Calculated properties

intermetallic Ba4MgCdSn2 (R-3m) by r²SCAN => computed electronic band gap 0.00 eV
LaCuOSe (P4/nmm), +2% uniaxial strain parallel to [100] by HSE => computed E_g (direct) 2.599 eV; vs measured: unstrained LaCuOSe (P4/nmm): band gap 2.8 eV (powder, diffuse reflectance absorption edge)
GaB3As4 (P3m1) by GGA-PBEsol => stiffness matrix element C33 295.2 GPa, stiffness matrix element C44 70.80 GPa, ν_VRH 0.218, empirical Vickers hardness estimate 11.77 GPa, aggregate compressional wave velocity V_P 6.339 km/s, shear sound speed (polycrystalline) 3.808 km/s
tantalum germanide (Ta5Ge3) (I4/mcm) by r²SCAN => density of electronic states g(E) within roughly 0.4 eV on either side of the Fermi level 0.349 states/eV per atom
strontium hafnium zirconium oxide (Sr3HfZr2O9) (P4/mmm), +1% uniaxial strain parallel to [001] by r²SCAN => average transverse strain -0.181 %
HfSiC2 (P3m1) by GGA-PBEsol => formation enthalpy -0.03 eV atom⁻¹
niobium phosphide (NbP) (I4_1md), (001) biaxial strain, ε = +1.6% by GGA-PBEsol (remark: without LO-TO splitting) => highest phonon wavenumber at q = 0 (without LO–TO splitting) 386 cm⁻¹; vs measured: unstrained NbP (I41md): highest zone-centre phonon 391 cm⁻¹ (single crystal, Raman at room temperature)
indium aluminum oxide (In3AlO6) (R3) by GW (G0W0@PBEsol) => computed E_g (direct) 3.317 eV
CsCl-type AgCd by AM05 => density of electronic states g(E) within roughly 0.2 eV on either side of the Fermi level 0.256 states/eV per atom
Ti3Co3GeSi2 (P-6), +2.4% strain along [1-100], no Poisson relaxation by revTPSS => density of electronic states g(E) within roughly 0.2 eV on either side of the Fermi level 0.779 states/eV per atom
TeMoO6 (Cmcm) by HSE06@PBE (remark: doubtful: the step to a band edge, which was taken from another method's bands, may not hold here) => computed E_g (direct) 1.715 eV
CaNiSi2O6 clinopyroxene by HSE => net spin moment 0.20 Bohr magnetons per atom
Mo2S3Se (P-6m2), P-6m2 order with 15% unlike pairs by PBE+D3(BJ) => energy difference ΔE with respect to the P3m1 ordered configuration 2.307 meV atom⁻¹
magnesium tin oxide (MgSnO2) (P4/nmm) by DFT-LDA (remark: doubtful: it includes the strain energy of another functional's geometry) => formation enthalpy -2.06 eV atom⁻¹
In2NP (P3m1), pressurized to 1.5 GPa by r²SCAN => density of electronic states g(E) within roughly 0.4 eV on either side of the Fermi level 0.070 states/eV per atom
scandium gallium nitride (ScGaN2) (R-3m) by DFT-LDA => electron band mass 0.49 m0
lead zirconium titanium oxide (Pb3ZrTi2O9) (Cm), (001) biaxial strain, ε = +1% by GGA-PBEsol => computed electronic band gap 2.15 eV
Sc6Lu2CN (Fm-3m) by PET-OMat-S (machine-learned potential) => volume 20.3 A^3/atom
KNO3 phase IV (Pnma), +3% biaxial strain in the (001) plane, other dimensions held by HSE06@PBE => computed electronic band gap 5.04 eV
lead zirconium oxide (PbZrO3) (P4mm) by GGA-PBEsol => volume 14.4 A^3/atom; vs measured: PbZrO3 (Pbam): volume 14.27 Å³/atom (100 K, diffraction)
vanadium rhenium sulfide (VReS4) (P-3m1), (0001) biaxial strain, ε = +1% by PBE+D3(BJ) => net spin moment 0.10 Bohr magnetons per atom
3C-SiC (F-43m), (001) in-plane biaxial strain of +1.5%, no out-of-plane cell relaxation by MACE-MPA-0 (machine-learned potential) (remark: without LO-TO splitting) => highest phonon wavenumber at q = 0 (without LO–TO splitting) 721 cm⁻¹; vs measured: unstrained SiC (3C (zinc blende), F-43m): highest zone-centre phonon 797.5 cm⁻¹ (292 K, FTIR reflectance)
aluminum chloride (AlCl3) (C2/m), +1% uniaxial strain parallel to [010] by PBE+D3(BJ) => computed E_g (direct) 5.209 eV
BaI2 (P-62m) by PET-OMAD-S+D3(BJ) (machine-learned potential) => E − E(Pnma) -1.28 meV atom⁻¹
CdZnW2O8 (P2) by PET-MAD-S 1.6 (machine-learned potential) => wavenumber of the lowest-lying optical phonon at the Brillouin zone centre (negative if imaginary) 64.00 cm⁻¹
γ-CuBr (F-43m), +2% uniaxial strain along [111], other dimensions held by PET-OMAD-S (machine-learned potential) => strain-induced change in total energy 2.049 meV atom⁻¹, σ (uniaxial, tension positive) 1.487 GPa
Zn5S2Se2Te (I-4m2) by r²SCAN => electron band mass 0.14 m0
hexagonal GeO2 by GGA-PBE => formation enthalpy -1.60 eV atom⁻¹; vs measured: formation enthalpy -551 kJ/mol, or -1.904 eV/atom (hexagonal, 298 K)
intermetallic In3Ga (Cmmm) by PET-OMat-S (machine-learned potential) => volume 25.4 A^3/atom
Hf6TaC7 (R-3m) by SevenNet-0 (machine-learned potential) => modulus of rigidity (Hill average) 145.8 GPa, Hill-averaged Young's modulus 368.7 GPa, stiffness matrix element C11 443.5 GPa, stiffness matrix element C12 152.8 GPa, stiffness matrix element C13 186.3 GPa, stiffness matrix element C33 412.6 GPa
SnSi2Ge3 (I-4m2), sheared by +2.4% between the [100] and [001] axes by GFN1-xTB (tight binding) => strain-induced change in total energy 1.588 meV atom⁻¹, tangential stress 0.872 GPa
MgGeO2 (C2/m) by rev-vdW-DF2 => volume 12.2 A^3/atom